Fe6GaSn (P-6m2) was studied in SevenNet-l3i5 (machine-learned potential), where its elastic constant C44 equals 40.76 GPa.
Ir₂NiCuAl₈ intermetallic (C222) was studied in SevenNet-0 (machine-learned potential), where its shear modulus (Hill average) equals 12.12 GPa, its Young's modulus (Hill average) equals 34.99 GPa, its Poisson's ratio (Hill average) equals 0.443, its longitudinal speed of sound in a polycrystal equals 4.278 km/s, its transverse speed of sound in a polycrystal equals 1.365 km/s and its elastic Debye temperature equals 186.1 K.
SbAlO₃ (P4mm) (under an applied pressure of 2 GPa) was studied in rev-vdW-DF2, where its electron effective mass equals 0.33 electron masses.
cubic barium titanate (Pm-3m) was studied in DFT (PBEsol), where its density equals 6.122 g/cm³, its mean distance to the nearest neighbour equals 2.157 Å, its lattice constant a equals 3.984 Å and its mean distance from the Ba site to its 12 nearest neighbours equals 2.817 Å. Measurements on BaTiO3 (Pm-3m) find a density of 6.017 g/cm³ (cubic, above 393 K) and a = 3.98 Å (E2_1 (perovskite type), listed as cubic, diffraction).
VBa₃O₄F (I4/mcm) was studied in r2SCAN meta-GGA, where its largest spin moment on one atom equals 1.730 μB.
ordered In₀.₇₅Ga₀.₂₅N (P3m1) was studied in PBE+D3 (remark: doubtful: it includes the strain energy of another functional's geometry), where its formation energy equals 0.0 eV per atom.
hexagonal close-packed aluminum was studied in optB88-vdW, where its volume equals 17 Å³ per atom. In the lab, Al (Fm-3m) shows a volume of 16.60 Å³/atom (diffraction).
Within PET-MAD-S 1.6 (machine-learned potential), ordered Cd₀.₅Hg₀.₅Se₀.₂₅S₀.₂₅Te₀.₅ (Pmm2) (-2.25% biaxial strain parallel to (010), zero out-of-plane strain) is found to have an energy relative to the unstrained cell of 10.55 meV/atom and a mean in-plane stress, positive in tension of -2.495 GPa.
Within DFT (PBE), ordered Zr₀.₅Hf₀.₅O₂ (Cmmm) is found to have a formation energy of -3.5 eV per atom.
Ga₂AlN₃ (gallium aluminum nitride) (P3m1) (ordering with P3m1 symmetry, 33% of pairs unlike) was studied in r2SCAN+D3(BJ) (remark: doubtful: it includes the strain energy of another functional's geometry), where its formation energy equals -1.1 eV per atom.
RbKAu6S4 (Cm) (-1.5% uniaxial strain along [001]) was studied in DFT (PBE), where its volume equals 29 Å³ per atom.
PbCaNb₂O₆ (lead calcium niobium oxide) (P4/mmm) was studied in DFT (PBE), where its density of states within about 0.2 eV of the Fermi level equals 0.316 states/eV per atom.
ScInO3 (R-3) (+0.5% biaxial strain in the (0001) plane) was studied in HSE06 hybrid DFT, where its calculated band gap equals 4.5 eV.
Within DFT (PBEsol), InAg₇S₄ (indium silver sulfide) (C2/m) is found to have a hole mass (harmonic mean over directions) of 0.638 m_e.
Within MACE-MPA-0 (machine-learned potential), ScLuSi₂O₇ (C2) is found to have a volume of 12 Å³ per atom.
In₂AuSb₃ (indium gold antimonide) (Cm) (P1-ordered) was studied in DFT (PBEsol), where its volume equals 33 Å³ per atom.